{"compound": "AlGa2As3", "space_group": "Cm", "system": "Cm atomic arrangement with 44% mixed pairs", "method": "PBE", "lattice constant a [Å]": 21.09, "length of lattice vector b [Å]": 4.063, "unit-cell parameter c [Å]": 7.031, "ρ [g/cm3]": 4.573, "average distance from each atom to its closest neighbor [Å]": 2.484, "conventional unit cell angle β [degrees]": 109.4}
{"compound": "NbHf2O6", "space_group": "P-3m1", "system": "under biaxial strain of +3% in the (0001) plane", "method": "r2SCAN", "lattice constant a [Å]": 3.643, "unit-cell parameter c [Å]": 8.414, "ρ [g/cm3]": 9.376, "average distance from each atom to its closest neighbor [Å]": 2.137, "shortest O nearest-neighbour distance [Å]": 2.124, "maximum distance from O to its first-shell neighbors [Å]": 2.574}
{"compound": "delta′-NbN", "space_group": "P63/mmc", "method": "PBEsol", "lattice constant a [Å]": 2.958, "unit-cell parameter c [Å]": 5.504, "ρ [g/cm3]": 8.516, "average distance from each atom to its closest neighbor [Å]": 2.193, "measured": "a = 2.968, c = 5.549 Å (δ', anti-NiAs type, 298 K); NbN (cubic, Fm-3m): density = 8.47 g/cm³ (298 K)"}
{"compound": "Cr2ZnO4", "space_group": "I41/amd", "system": "under biaxial strain of +2.25% in the (001) plane", "method": "PBEsol", "lattice constant a [Å]": 6.028, "unit-cell parameter c [Å]": 7.914, "ρ [g/cm3]": 5.391, "average distance from each atom to its closest neighbor [Å]": 1.975, "shortest Cr nearest-neighbour distance [Å]": 1.979, "maximum distance from Cr to its first-shell neighbors [Å]": 1.997, "measured": "unstrained Cr2ZnO4 (I41/amd): a = 5.889, c = 8.317 Å (6.9 K, synchrotron X-ray powder diffraction); unstrained Cr2ZnO4 (cubic, Fd-3m): density = 5.3 g/cm³ (288 K)"}
{"compound": "Ag7In3", "space_group": "P3m1", "system": "+1.6% uniaxial strain along [0001]", "method": "PBE", "remark": "doubtful: the k-mesh, or the interpolation on it, may be too coarse", "lattice constant a [Å]": 3.038, "unit-cell parameter c [Å]": 25.54, "ρ [g/cm3]": 8.942, "average distance from each atom to its closest neighbor [Å]": 2.971, "shortest In nearest-neighbour distance [Å]": 3.038, "maximum distance from In to its first-shell neighbors [Å]": 3.817}
{"compound": "Ga4TeSe3", "space_group": "P3m1", "system": "under 1 GPa pressure", "method": "PBE+D3(BJ)", "lattice constant a [Å]": 3.834, "unit-cell parameter c [Å]": 31.57, "ρ [g/cm3]": 5.316, "average distance from each atom to its closest neighbor [Å]": 2.481, "shortest Se nearest-neighbour distance [Å]": 2.492, "maximum distance from Se to its first-shell neighbors [Å]": 2.497}
{"compound": "InGaS3", "space_group": "R3c", "method": "PBE", "lattice constant a [Å]": 6.444, "unit-cell parameter c [Å]": 17.30, "ρ [g/cm3]": 4.496, "average distance from each atom to its closest neighbor [Å]": 2.455}
{"compound": "Zn4CdS5", "space_group": "R3m", "system": "under biaxial strain of +2.4% in the (0001) plane", "method": "PBEsol", "lattice constant a [Å]": 3.935, "unit-cell parameter c [Å]": 46.80, "ρ [g/cm3]": 4.241, "average distance from each atom to its closest neighbor [Å]": 2.345, "shortest Cd nearest-neighbour distance [Å]": 2.482, "maximum distance from Cd to its first-shell neighbors [Å]": 2.519}
{"compound": "Al3B5N8", "space_group": "P3m1", "system": "under 2 GPa pressure", "method": "r²SCAN+D3(BJ)", "lattice constant a [Å]": 2.616, "unit-cell parameter c [Å]": 26.00, "ρ [g/cm3]": 2.663, "average distance from each atom to its closest neighbor [Å]": 1.622, "shortest Al nearest-neighbour distance [Å]": 1.653, "maximum distance from Al to its first-shell neighbors [Å]": 2.026}
{"compound": "AlPtTa3Nb3", "space_group": "R3", "system": "under biaxial strain of +2.25% in the (0001) plane", "method": "r2SCAN", "lattice constant a [Å]": 7.482, "unit-cell parameter c [Å]": 8.763, "ρ [g/cm3]": 12.24, "average distance from each atom to its closest neighbor [Å]": 2.664, "shortest Pt nearest-neighbour distance [Å]": 2.869, "maximum distance from Pt to its first-shell neighbors [Å]": 2.944}
{"compound": "NaLiNb2O6", "space_group": "R3", "method": "PBEsol", "lattice constant a [Å]": 5.335, "unit-cell parameter c [Å]": 13.80, "ρ [g/cm3]": 4.565, "average distance from each atom to its closest neighbor [Å]": 1.957}
{"compound": "TiOCl", "space_group": "Pmmn", "system": "under biaxial strain of -3% in the (001) plane", "method": "r²SCAN+D3(BJ)", "lattice constant a [Å]": 3.149, "length of lattice vector b [Å]": 3.877, "unit-cell parameter c [Å]": 7.711, "ρ [g/cm3]": 3.503, "average distance from each atom to its closest neighbor [Å]": 2.091, "shortest Ti nearest-neighbour distance [Å]": 1.946, "measured": "TiOCl (orthorhombic layered, Pmmn): a = 3.789 Å (293 K, powder x-ray diffraction, on the paper's own axes); unstrained TiOCl (orthorhombic, Pmmn): density = 3.14 g/cm³"}